DFT results

WMoRuCo5 (C2) / r2SCAN / unit cell dimension a 9.677 Å / lattice parameter b 8.904 Å / c-axis lattice parameter 6.571 Å / density 11.97 g/cm^3 / mean nearest-neighbour distance 2.497 Å / conventional-cell β 96.55 °
NpOs2Si2 (I4/mmm) / PBEsol / unit cell dimension a 4.108 Å / c-axis lattice parameter 9.620 Å / density 13.78 g/cm^3 / mean nearest-neighbour distance 2.536 Å
Co3Fe3Pd2 (P4mm), at 6 GPa / PBEsol / unit cell dimension a 2.750 Å / c-axis lattice parameter 12.28 Å / density 9.965 g/cm^3 / mean nearest-neighbour distance 2.429 Å / shortest center-to-vertex distance in the Fe coordination polyhedron 2.347 Å / maximum first-shell Fe–neighbour separation r_max 2.825 Å
Ge3Hf2O9Sn (P4/mmm), at 1.5 GPa / r2SCAN / unit cell dimension a 4.046 Å / c-axis lattice parameter 12.07 Å / density 7.041 g/cm^3 / mean nearest-neighbour distance 2.177 Å / average Ge-site bond length (12 nearest neighbors) 2.855 Å
Br2CdI4InRb (C2), +0.75% biaxial strain in the (001) plane / HSE06 / unit cell dimension a 7.378 Å / lattice parameter b 13.28 Å / c-axis lattice parameter 8.021 Å / density 4.154 g/cm^3 / mean nearest-neighbour distance 2.905 Å / shortest center-to-vertex distance in the I coordination polyhedron 2.917 Å
CoNiSi (Pnma), at 20 GPa / r2SCAN / unit cell dimension a 4.769 Å / lattice parameter b 3.585 Å / c-axis lattice parameter 6.840 Å / density 8.278 g/cm^3 / mean nearest-neighbour distance 2.239 Å / shortest center-to-vertex distance in the Co coordination polyhedron 2.246 Å; vs experiment: CoNiSi (Pnma): a = 4.964 Å (powder, Guinier X-ray diffraction, on the paper's own axes)
Au3In2 (Fddd) / r2SCAN / unit cell dimension a 4.016 Å / lattice parameter b 9.616 Å / c-axis lattice parameter 22.09 Å / density 12.78 g/cm^3 / mean nearest-neighbour distance 2.789 Å
Cu2CdSiSe2Te2 (Fmm2) / HSE06 / unit cell dimension a 8.375 Å / lattice parameter b 8.498 Å / c-axis lattice parameter 11.42 Å / density 5.565 g/cm^3 / mean nearest-neighbour distance 2.453 Å / shortest center-to-vertex distance in the Cu coordination polyhedron 2.465 Å
Br3ClCuGa (P1) / PBEsol / unit cell dimension a 5.654 Å / lattice parameter b 5.735 Å / c-axis lattice parameter 6.525 Å / density 4.031 g/cm^3
Al2In (P-3m1) / r2SCAN / unit cell dimension a 3.009 Å / c-axis lattice parameter 7.445 Å / density 4.800 g/cm^3 / mean nearest-neighbour distance 2.883 Å / shortest center-to-vertex distance in the In coordination polyhedron 3.009 Å / maximum first-shell In–neighbour separation r_max 3.137 Å
In5P2Bi2Sb (C2) / r2SCAN / unit cell dimension a 14.16 Å / lattice parameter b 6.378 Å / c-axis lattice parameter 10.02 Å / density 6.067 g/cm^3 / mean nearest-neighbour distance 2.668 Å / conventional-cell β 134.7 °
F5FeRb2 (P4/mmm), +1.5% uniaxial strain along [001] / HSE06 / unit cell dimension a 6.281 Å / c-axis lattice parameter 4.025 Å / density 3.365 g/cm^3 / mean nearest-neighbour distance 2.199 Å / shortest center-to-vertex distance in the F coordination polyhedron 1.911 Å / maximum first-shell F–neighbour separation r_max 2.013 Å
FeCo3Ni12 (P4/mmm) / PBEsol / unit cell dimension a 3.466 Å / c-axis lattice parameter 13.89 Å / density 9.320 g/cm^3 / mean nearest-neighbour distance 2.448 Å
wolframite-type MgMoO4 (P2/c) / r2SCAN / unit cell dimension a 4.682 Å / lattice parameter b 5.694 Å / c-axis lattice parameter 4.888 Å / density 4.696 g/cm^3 / mean nearest-neighbour distance 1.858 Å / conventional-cell β 90.03 °
AlPd2Pt (Fmmm) / r2SCAN / unit cell dimension a 7.566 Å / lattice parameter b 7.719 Å / c-axis lattice parameter 8.035 Å / density 12.31 g/cm^3 / mean nearest-neighbour distance 2.561 Å
Co2O3Tl (P-1) / PBE+U / unit cell dimension a 6.091 Å / lattice parameter b 6.091 Å / c-axis lattice parameter 8.385 Å
Cs2InH5 (P4/mmm), +2% uniaxial strain along [110] / HSE06 / unit cell dimension a 6.603 Å / c-axis lattice parameter 4.123 Å / density 3.564 g/cm^3 / mean nearest-neighbour distance 2.239 Å / shortest center-to-vertex distance in the In coordination polyhedron 1.920 Å / maximum first-shell In–neighbour separation r_max 2.061 Å
Co4PtRh3 (R3m), at 2.5 GPa / r2SCAN / unit cell dimension a 2.633 Å / c-axis lattice parameter 50.55 Å / density 12.14 g/cm^3 / mean nearest-neighbour distance 2.515 Å / shortest center-to-vertex distance in the Pt coordination polyhedron 2.633 Å / maximum first-shell Pt–neighbour separation r_max 2.826 Å
gamma-Ba4O9Ta2 (P63/m) / r2SCAN / unit cell dimension a 6.095 Å / c-axis lattice parameter 16.53 Å / density 6.590 g/cm^3 / mean nearest-neighbour distance 2.153 Å / shortest center-to-vertex distance in the Ta coordination polyhedron 1.892 Å / maximum first-shell Ta–neighbour separation r_max 1.892 Å; vs experiment: a = 6.189, c = 16.128 Å (diffraction)
Ge3SeTe2 (Pmmn) / HSE06 / unit cell dimension a 4.148 Å / lattice parameter b 12.42 Å / c-axis lattice parameter 6.024 Å / density 5.907 g/cm^3 / mean nearest-neighbour distance 2.723 Å / shortest center-to-vertex distance in the Ge coordination polyhedron 2.516 Å
HfO14Y4Zr3 (R-3m) / r2SCAN / unit cell dimension a 7.408 Å / c-axis lattice parameter 18.17 Å / density 5.950 g/cm^3 / mean nearest-neighbour distance 2.126 Å / shortest center-to-vertex distance in the O coordination polyhedron 2.059 Å / maximum first-shell O–neighbour separation r_max 2.278 Å
CuTa (Cmcm) / r2SCAN / unit cell dimension a 2.661 Å / lattice parameter b 10.53 Å / c-axis lattice parameter 4.221 Å / density 13.73 g/cm^3 / mean nearest-neighbour distance 2.575 Å
Bi2Cl8Hg3S2 (C2/m), -0.8% biaxial strain in the (100) plane / r2SCAN+D3(BJ) / unit cell dimension a 13.09 Å / lattice parameter b 7.367 Å / c-axis lattice parameter 9.216 Å / density 5.733 g/cm^3 / mean nearest-neighbour distance 2.585 Å / shortest center-to-vertex distance in the Hg coordination polyhedron 2.398 Å; vs experiment: Bi2Cl8Hg3S2 (C2/m): a = 12.938, b = 7.383, c = 9.261 Å (on the paper's own axes); unstrained Bi2Cl8Hg3S2 (monoclinic): density = 5.744 g/cm³ (calculated from X-ray cell)
Sb6ScY5 (C2/m), +1.5% biaxial strain in the (001) plane / r2SCAN / unit cell dimension a 7.658 Å / lattice parameter b 13.26 Å / c-axis lattice parameter 7.472 Å / density 5.683 g/cm^3 / mean nearest-neighbour distance 3.059 Å / shortest center-to-vertex distance in the Sc coordination polyhedron 3.027 Å